Simulation summary

Formula; Space group; System; measured; Theory; Remark; V/N [A^3/atom]
BaSr₃Ga₄Si₄; P6̄m2; -; -; GAM; -; 25
RbInBr₆; P1; -; -; LDA; -; 35
YAg₄Zn₂; I4/mmm; -; -; r²SCAN+rVV10; -; 18
K₃NaN₄Cl₂; Cm; -; -; r²SCAN; -; 22
CuGe2As3; Imm2; -; -; LDA; -; 22
IrPdO₂; R3̄m; -; -; r²SCAN; doubtful: two programs disagree under PBEsol; 13
CaCu2Si2N; I4/mmm; -; -; MS-PBEl; -; 15
Ni₂Si; Fm3̄m; -; Ni2Si (P63/mmc): volume = 10.22 Å³/atom (diffraction); PET-OMat-S (machine-learned potential); -; 12
Pt₃Au; Cmmm; -; -; EAM (force field); -; 16
BaMg3C4N8; R-3m; -; -; HSE; -; 13
Cu2AlBSe4; I-4; -3% uniaxial strain along [001]; -; HSEsol; -; 19
Ca2Ta2O7; P-1; -; Ca2Ta2O7 (Fd-3m): volume = 12.67 Å³/atom (diffraction); PET-OMat-S (machine-learned potential); -; 15
BaCaPBr; R3m; -; -; r²SCAN; -; 32
Hg₅SSe₄; I4/mmm; -; -; TM; -; 23
Cs₂CaCl₄; I4/mmm; -; -; BEEF-vdW; -; 38
Ti₂Zr₃WC₃; P3m1; -; -; LDA; -; 14
Ba₂IrCu; R3m; -; -; GGA-PBEsol; -; 33
WMoO₆; R3m; at a pressure of 6 GPa; -; revPBE0; -; 14
Sc₃ZnN; P6₃/m; -; -; PBEsol+U; -; 17
RbSnInBr4Cl2; C2; -0.8% biaxial strain in the (001) plane; -; GGA-PBEsol; -; 36
CaAu₅Zn; I4̄m2; -; -; GGA-PBEsol; -; 18
Na₃RbAg₂Bi₂; Pm; -; -; HSE; -; 31
NiAgCu₃; Imm2; -; -; GGA-PBEsol; -; 12
Sn₃Si₄C₃; R3m; +3% (0001) biaxial strain; -; r²SCAN+SOC; -; 19
TaPtAl; F4̄3m; -; -; HISS; -; 18
Li₃PO₄; P4̄3m; -; Li3PO4 (Pnma): volume = 9.89 Å³/atom (diffraction); r²SCAN; -; 15
Li₂BaCaAs₂; P3̄m1; -; -; vdW-DF3-opt2; -; 23
monoclinic wolframite-type CuWO₄; P2/c; +1% (010) biaxial strain; unstrained CuWO4 (P-1): volume = 11.02 Å³/atom (diffraction); PET-OMat-S (machine-learned potential); not the ground state; 12
ScAlN₂; P4/mmm; at a pressure of 8 GPa; -; r²SCAN; -; 10
Mg3BeO4; P63mc; -; -; GGA-PBEsol; -; 10
α-Ti; P6₃/mmc; -1.2% (101̄0) biaxial strain; unstrained Ti (P63/mmc): volume = 17.66 Å³/atom (diffraction); GFN1-xTB (tight binding); -; 18
WHfVO₆; P2; -; -; HSE; -; 22